Benchmark for SrAl2B2O7 (R32)

### Lattice constant c
| source | value | notes |
|---|---|---|
| GGA-PBEsol | 24.14 Å | calculated |
| r²SCAN | 24.09 Å | calculated |
| experiment | 23.935 Å | diffraction |

### Lattice constant a
| source | value | notes |
|---|---|---|
| r²SCAN | 4.91 Å | calculated |
| GGA-PBEsol | 4.905 Å | calculated |
| experiment | 4.904 Å | diffraction |

### Volume
| source | value | notes |
|---|---|---|
| HSE | 13.96 Å³/atom | calculated |
| PBE+D3(BJ) | 14.18 Å³/atom | calculated |
| MACE-MPA-0+D3(BJ) (machine-learned potential) | 14.09 Å³/atom | calculated |
| SevenNet-l3i5 (machine-learned potential) | 14.33 Å³/atom | calculated |
| r2SCAN+rVV10 | 13.84 Å³/atom | calculated |
| PET-MAD-S 1.6 (machine-learned potential) | 13.95 Å³/atom | calculated |
| r²SCAN | 13.94 Å³/atom | calculated |
| PW91 | 14.26 Å³/atom | calculated |
| N12 | 13.69 Å³/atom | calculated |
| MACE-MPA-0 (machine-learned potential) | 14.32 Å³/atom | calculated |
| PBE0 | 13.95 Å³/atom | calculated |
| GGA-PBEsol | 13.98 Å³/atom | calculated |
| rSCAN | 13.96 Å³/atom | calculated |
| experiment | 13.84 Å³/atom | diffraction |